First-principles data

DFT-r2SCAN run on ScHf6TaGe16(011) slab in Cmm2, no. 35 (remark: on the second side of (011), next to Ge and Ta) finished: energy of H2's fragments side by side in r2SCAN = -0.15 eV
r2SCAN, with faces that a learned potential relaxed and DFT didn't run on K3NaIr8Zn4Ge8 in P4mm, no. 99 finished: formation energy of a 5 nm particle, from slabs that a learned potential relaxed and DFT didn't = -0.211 eV per atom
DFT-HSE06 run on lautite (CuAsS) finished: theoretical least direct gap = 0.87 eV, theoretical band gap with spin-orbit coupling = 0.57 eV, density = 4.80 g/cm³, energy above competing phases = -33 meV/atom; vs lab value: CuAsS (lautite, Pna21): density 4.9 g/cm³ (measured)
DFT-r2SCAN run on Sc2Ga4O9(100) slab in C2/m, no. 12 finished: ionization energy = 7.24 eV
r2SCAN+rVV10 run on MgGeTa2Mo2O12 in Cmmm, no. 65 finished: largest atomic moment = 0.54 μB, magnetisation = 0.00 T, lead of parallel spins over the best other order = -55 meV per magnetic atom
DFT-r2SCAN run on Hf3Os2Sn2 in I4/mmm finished: formation energy = -0.41 eV/atom
r2SCAN+rVV10 run on ordered Cd0.8Zn0.2Se in R3m, no. 160, neutral Cd vacancy (V(Cd)) finished: change of the net moment by a vacancy = 0.00 μB
the RPA on parting layers (on PBEsol's orbitals, with r2SCAN+D4's spacing and relaxation) run on orthorhombic germanium selenide finished: exfoliation energy by the RPA = 28.5 meV/Å²
DFT-r2SCAN run on Na3Ge3TaSi2O14(120) slab in P1, no. 1 finished: surface energy = 1.19 J/m2
DFT-r2SCAN run on NiTe (nickel(II) telluride) in R3m, no. 160, (11-20)-oriented surface, no spin finished: surface energy = 0.51 J/m2
DFT-r2SCAN run on Fe2As in R-3m finished: bulk modulus = 115 GPa; vs lab value: Fe2As (P4/nmm): bulk modulus 168.6 GPa (high-pressure synchrotron X-ray diffraction)
r2SCAN, against HSE06's band edges run on Cs8Zn11GeS16 in P1, no. 1, Li dopant on a Zn site (Li(Zn)) finished: defect's acceptor level, above the valence-band top = 1.05 eV, defect's deepest level, from the nearer band edge = 1.05 eV
DFT-r2SCAN run on Ru3IrGaGe3(01-12) slab in R3, no. 146 finished: surface energy = 1.81 J/m2
DFT-r2SCAN run on Zr2Pb(10-10) slab in P63/mmc, no. 194 finished: surface energy = 1.43 J/m2
DFT-r2SCAN run on chalcopyrite silver aluminum selenide(110) slab finished: surface energy = 0.42 J/m2
r2SCAN+rVV10 run on LiInS2 in R-3m, (0001) surface finished: surface energy = 0.57 J/m2
DFT-HSE06 run on LaRhO3 (lanthanum rhodate) in Pnma, no. 62 finished: volume = 12.4 Å³/atom; vs lab value: volume 12.43 Å³/atom (294 K, diffraction)
DFT-HSE06 run on Mn2Cr(BO3)3 in C2/c, no. 15 finished: largest atomic moment = 3.35 μB, magnetisation = 0.44 T, lead of parallel spins over the best other order = -9 meV per magnetic atom
DFT-r2SCAN run on Bi8Al2CrSi9O36 in P1, no. 1 finished: density = 5.48 g/cm³, energy above competing phases = 38 meV/atom, cohesive energy = 5.45 eV/atom
RPBE run on LiTi9Ta4NS25(0001) slab in P3, no. 143, slab: large (remark: relaxed again to a c axis 13% longer than its try's) finished: adsorption energy of H by RPBE = -0.14 eV, adsorption energy of OH by RPBE = 1.03 eV, adsorption energy of H less that of OH by RPBE = -1.17 eV
DFT-r2SCAN run on Zn15SnS16(211) slab in I-43m, no. 217 (remark: may be polar) finished: surface energy = 0.59 J/m2
r2SCAN+U+rVV10 run on CrCl2 (chromium(II) chloride) in C2/m, no. 12 finished: density = 3.01 g/cm³, energy above competing phases = -79 meV/atom; vs lab value: CrCl2 (Pnnm): density 2.9 g/cm³ (298 K)
RPBE run on Hf4N3(10-11) slab in R3m, no. 160 finished: adsorption energy of H by RPBE = -1.27 eV
DFT-PBEsol run on Si5O4N4 in Pmc21, no. 26 finished: net magnetic moment = 0.00 μB/atom